Bi2P4O13 (C2/c): calculated and measured properties

Volume. In the lab it is 13.81 Å³/atom (diffraction). Calculations give 13.64 Å³/atom with r2SCAN+rVV10, 13.94 Å³/atom with DFT (r2SCAN) and 14.17 Å³/atom with hybrid DFT (HSE06).